HSE06 hybrid DFT gives MgCdGe2Bi4 in I-4 (remark: doubtful: it includes the strain energy of another functional's geometry) an E$_{f}$ of 0.08 eV atom⁻¹.
HSEsol predicts that LiTeF6 in Fm-3m (on the lattice of AgTeF6) has a density of states within about 0.2 eV of the Fermi energy of 0.483 states/eV per atom.
SevenNet-l3i5+D3(BJ) (machine-learned potential) gives MgHg3SSe2Te in Cm (+2.4% biaxial strain in the (100) plane) a strain energy per atom of 6.918 meV/atom and a ⟨σ$_{∥}$⟩ (tension positive) of 1.578 GPa.
HSE06 hybrid DFT predicts that GeS4Tl2Zn in I-42m has an electron effective mass m* of 0.31 m_0.
DFT-LDA gives tetragonal VCo$_{3}$Al$_{2}$ in P4/mmm (in the unit cell of ZrCo$_{3}$Al$_{2}$) a density of states within about 0.2 eV of the Fermi energy of 1.124 states/eV per atom, a spin polarization P close to the Fermi level of 6.53 % and a highest spin magnetic moment among all atomic sites of 0.283 μ_B.
r2SCAN meta-GGA predicts that rhombohedral LaAuGe$_{2}$ in R-3m has a volume per atom of 22.0 Å^3/atom.
PBEsol+D3(BJ) predicts that KBiS2 in R3m has a volume per atom of 25.6 Å^3/atom. In the lab, KBiS2 (R-3m) shows a volume of 27.18 Å³/atom (293 K, diffraction).
PET-OMAD-S+D3(BJ) (machine-learned potential) gives tetragonal ordered Hg$_{0.6}$Zn$_{0.4}$Te in I-4m2 (under uniaxial strain of +1.2% in the [001] direction) a lowest optical-branch frequency at the BZ center (negative for an imaginary mode) of 11.36 cm^-1.
GW (G0W0@r2SCAN) gives monoclinic ordered Ge$_{0.125}$Si$_{0.875}$ in Cm (biaxially strained by -2.4% in the (001) plane, cell otherwise fixed) a computed energy band gap of 0.96 eV.
r2SCAN meta-GGA gives tetragonal Cd$_{2}$AgGaTe$_{4}$ in I-42m a bulk modulus K of 43 GPa.
r2SCAN meta-GGA predicts that monoclinic Fr$_{2}$Li$_{3}$Br$_{5}$ in C2/m has a computed energy band gap of 4.77 eV.
MACE-MPA-0 (machine-learned potential) predicts that monoclinic BiGaO$_{3}$ in Cm has a volume per atom of 13.8 Å^3/atom.
r2SCAN meta-GGA predicts that rhombohedral LaPtNiAl in R3m has a unit-cell edge length a of 4.261 Å, a lattice constant c of 15.15 Å, a density ρ of 8.778 g/cm³ and an average nearest-neighbor distance ⟨d$_{NN}$⟩ of 2.641 Å.
HSE06+D3 predicts that alpha-CO in P213 (at 1.5 GPa) (remark: without LO-TO splitting) has an ω$_{max}$(Γ) of 2241 cm^-1. Measurements on CO (P213) at ambient pressure find a highest zone-centre phonon of 2139 cm⁻¹ (Raman scattering).
DFT (PBEsol) predicts that PtAu5 in C2/m (at 4 GPa) (remark: without LO-TO splitting) has an ω$_{max}$(Γ) of 173 cm^-1.
OFR2 predicts that tetragonal BaMgCuAs$_{2}$ in I-4m2 has a volume per atom of 22.3 Å^3/atom.